When TaNb3As2P2 (space group Cm) (+2.25% biaxial strain in the (010) plane) is calculated with DFT (PBEsol), the longest Nb–X distance (X = first-shell neighbor) is 2.617 Å and the lattice strain Δd/d_0 of the (010) planes is -1.938 %. When ordered Ta0.5Nb0.5C (space group R-3m, no. 166) is calculated with DFT (PBE), the density of states N(E) averaged over approximately E_F ± 0.2 eV is 0.348 states/eV per atom and the Fermi velocity averaged over the Fermi surface is 7.329 10⁵ m/s. We ran GW (G₀W₀@PBE) on LiI (space group Fm-3m) and found that its computed direct band gap is 5.937 eV. Experiment gives LiI (Fm-3m) an optical gap of 5.94 eV (lowest exciton peak). When Y2MnCoPb2 (space group P-4m2, no. 115) is calculated with PET-OMat-S (machine-learned potential), the ΔE_f is -0.2 eV atom⁻¹. When Cs3FeF6 (space group Fm-3m, no. 225) is calculated with PBE+U, the magnetic moment is 0.5 μB per atom. When ruthenium metal (space group Fm-3m, no. 225) is calculated with DFT (PBEsol), the density of states N(E) averaged over approximately E_F ± 0.2 eV is 1.099 states/eV per atom and the Fermi velocity averaged over the Fermi surface is 6.674 10⁵ m/s. We ran SevenNet-l3i5+D3(BJ) (machine-learned potential) on ordered Sn0.2Si0.8C (space group R3m, no. 160) and found that its atomic volume is 11 A^3/atom. We ran DFT (PBE) on Au4PbSnP4 (space group Amm2, no. 38) and found that its longest Pb–X distance (X = first-shell neighbor) is 3.354 Å.